DFT results

an independent-particle absorption spectrum (r2SCAN, shifted to HSE06's gap) gives AcZrNbO<sub>6</sub> (space group P-31c) (gap: HSE06, wavelength: 589, thickness: 500) a calculated height of the onset of absorption above the band gap of 0.24 eV, a refractive index at 589 nm of 2.05 and a birefringence at 589 nm of 0.079. Boltzmann equation in PBEsol predicts that rock-salt NiO (temperature: 300, grain: 20) (remark: without scattering by spins) has a mean lattice thermal conductivity at 300 K by the Boltzmann equation in PBEsol of 17.43 W/(m K), a lattice thermal conductivity in its worst direction at 300 K by the Boltzmann equation in PBEsol of 17.43 W/(m K), a ratio of the best direction's lattice thermal conductivity to the worst's at 300 K by the Boltzmann equation in PBEsol of 1.00 and a mean lattice thermal conductivity in grains of 20 nm at 300 K by the Boltzmann equation in PBEsol of 9.58 W/(m K). Experimentally, it has a thermal conductivity of 30 W/(m K) (300 K). Boltzmann equation in PET-OMat, on a structure that the potential relaxed and DFT didn't predicts that Na2BaCe2As4 (space group R-3m) (temperature: 300) has a share of the lattice thermal conductivity that is tunnelling between modes at 300 K by the Boltzmann equation in a learned potential of 3.74 %, a share of the heat-carrying phonons' scattering that is by four-phonon collisions at 300 K by the Boltzmann equation in a learned potential of 10.5 %, a free path beyond which half of the heat is carried at 300 K by the Boltzmann equation in a learned potential of 16.9 nm, a lattice thermal conductivity along a at 300 K by the Boltzmann equation in a learned potential of 3.99 W/(m K), a lattice thermal conductivity along b at 300 K by the Boltzmann equation in a learned potential of 3.99 W/(m K) and a lattice thermal conductivity along c at 300 K by the Boltzmann equation in a learned potential of 1.42 W/(m K). r2SCAN meta-GGA gives SnGeSiO<sub>6</sub> (space group P312) (temperature: 300) a lattice thermal conductivity in its best direction at 300 K by the Boltzmann equation in r2SCAN of 32.20 W/(m K), a mean lattice thermal conductivity with one isotope of each element at 300 K by the Boltzmann equation in r2SCAN of 31.98 W/(m K), a share of the heat-carrying phonons' scattering that is by four-phonon collisions at 300 K by the Boltzmann equation in r2SCAN of 1.8 %, a free path beyond which half of the heat is carried at 300 K by the Boltzmann equation in r2SCAN of 117.3 nm, a lattice thermal conductivity along a at 300 K by the Boltzmann equation in r2SCAN of 29.78 W/(m K) and a lattice thermal conductivity along b at 300 K by the Boltzmann equation in r2SCAN of 29.78 W/(m K). r2SCAN meta-GGA predicts that Y<sub>3</sub>Te<sub>2</sub>Se (space group P-3m1) has a formation energy of -1.68 eV per atom. perturbation theory (r2SCAN) gives Pt<sub>4</sub>Ge<sub>3</sub>Sb<sub>2</sub>Te<sub>3</sub> (space group R3) (temperature: 300, bands: hse06, carriers: holes, doping: 19) an electronic permittivity, as AMSET was given it of 27.9. PBEsol with the coupling to phonons gives Cu<sub>3</sub>H<sub>2</sub> (space group R-3c) a Sommerfeld coefficient γ of 3.53 mJ/(mol K²). r2SCAN+rVV10 predicts that Pb<sub>4</sub>MgSeS<sub>4</sub> (space group P3m1) has a static dielectric constant of 29.8.